Computed values

Calculations on Pt2AgS3 (P-3m1) with r²SCAN (remark: doubtful) yield an electron band mass of 0.27 m_e.
Calculations on Pb2NbO4 (I4/mmm) with r2SCAN+rVV10 yield a theoretical energy band gap of 0.0 eV.
With r²SCAN, we obtain for MoP (P-6m2) (+1% biaxial strain in the (11-20) plane) an electron-phonon resistivity at 300 K of 12 μΩ cm.
With HSE06, we obtain for B3 aluminium phosphide a theoretical energy band gap of 2.3 eV. As measured, AlP (F-43m) has a band gap of 2.45 eV (300 K, indirect absorption edge).
With SevenNet-l3i5 (machine-learned potential), we obtain for cubic TaAlPb2O6 (No. 225) a Hill shear modulus of 83.34 GPa, a Hill Young's modulus EH of 216.1 GPa, an elastic tensor component C11 of 263.6 GPa, an elastic tensor component C12 of 133.9 GPa, an elastic tensor component C44 of 98.60 GPa and a Poisson's ratio (Hill) of 0.297.
With r2SCAN+D3(BJ), we obtain for trigonal VWS3Se (No. 156) (ε_biax = +1% in the (0001) plane) a net magnetization of 0.2 μ_B/atom.
With mBEEF, we obtain for tetragonal ordered Sc0.5Al0.5N (No. 141) (ε_biax = -4.5% in the (110) plane) an energy difference ΔE with respect to the unstrained lattice of 77.30 meV/atom and a mean in-plane normal stress in the tension-positive convention of -29.44 GPa.
Calculations on rhombohedral ZnLaPO (No. 166) (-3% uniaxial deformation along [11-20]) with MACE-MPA-0 (machine-learned potential) yield a lowest optical phonon frequency at Γ (imaginary shown as negative) of 73.00 1/cm.
Calculations on monoclinic Pt3Ru6NbTa2 (No. 12) (under an applied pressure of 6 GPa) with HSE06 yield a theoretical energy band gap of 0.0 eV.
With r²SCAN, we obtain for orthorhombic PtSr2O4 (No. 65) (lattice parameters set to Ca2PtO4 values) a lowest optical phonon frequency at Γ (imaginary shown as negative) of 52.62 1/cm, an average electronic part of the relative permittivity of 4.160 and a directionally averaged long-wavelength refractive index of 2.040.
With SCAN, we obtain for hexagonal TaLiSe2 (No. 187) an electron band mass of 0.56 m_e.
With r2SCAN+D4, we obtain for orthorhombic AlIn4PAs4 (No. 44) a theoretical energy band gap of 0.7 eV.